DFT results

When the (010) surface plane of orthorhombic AuLa in #63 is calculated with DFT-r2SCAN, the surface energy σ is 0.8 J/m2. When monoclinic LaTaO4 in P21/c is calculated with DFT-r2SCAN, the heat of formation is -3.5 eV/atom. When rhombohedral Ti2AlNaO6 in #148 is calculated with DFT-r2SCAN, the magnetization M is 0.0 μB per atom. When cubic double perovskite WMgBa2O6 is calculated with DFT-HSE06, the theoretical minimum vertical gap between the valence and conduction bands is 4.39 eV. When the (100) surface plane of tetragonal InPt2La2 in #127 is calculated with DFT-r2SCAN, the surface energy σ is 1.0 J/m2. We ran an optimally tuned hybrid (PBE-based, with a spin-orbit correction) on cubic TlK3I4 in #221 and found that its theoretical smallest vertical gap minus fundamental gap at the optimally tuned hybrid level is 0.00 eV. We ran r2SCAN+rVV10 on the (210) surface plane of cubic RhAc in #221 and found that its work function Φ is 2.6 eV. When cubic perovskite CsCaF3 in Pm-3m is calculated with DFT-r2SCAN, the self-trapping energy EST of a hole is 1.48 eV and the ε_STH − ε_VBM is 4.35 eV. We ran DFT-r2SCAN on rhombohedral Ni4NdSr3 in #166 (remark: 4f moments left out; the magnetic order is undecided) and found that its largest local moment is 0.36 μB, its saturation magnetic polarisation Js is 0.00 T, its magnitude of the spin polarization at the Fermi level is 0.0 % and its energetic preference for ferromagnetism over the lowest-lying alternative ordering is -4 meV per magnetic atom. We ran r2SCAN+rVV10 on β-Pb3P2O8 in #166 and found that its magnetization M is 0.0 μB per atom. When orthorhombic Cu2SiO3 in #36 is calculated with DFT-r2SCAN, the heat of formation is -1.6 eV/atom. We ran DFT-r2SCAN on orthorhombic Cu10Ca2H in #38 and found that its crystallographic density Dx is 6.65 g/cc, its cohesive energy (E_coh) is 3.60 eV/atom and its DOS(EF) is 0.295 per eV per atom. We ran DFT-r2SCAN on orthorhombic Ag2Ca in #74 and found that its heat of formation is -0.3 eV/atom. Experimentally, it has a formation enthalpy of -72.31 kJ/mol (KHg2 type, solution calorimetry). When ZnGeO3 ilmenite is calculated with DFT-r2SCAN, the theoretical Eg is 3.2 eV. When SnS:Na (N_Na = 10^18 cm⁻³, T_growth = 700 °C, anion share = 1) is calculated with HSE (33% exact exchange), the acceptor level EA is 0.00140 eV. We ran r2SCAN+D4 on trigonal SiS2O8 in #147 and found that its crystallographic density Dx is 2.98 g/cc and its formation energy with respect to competing phases is -32 meV/atom.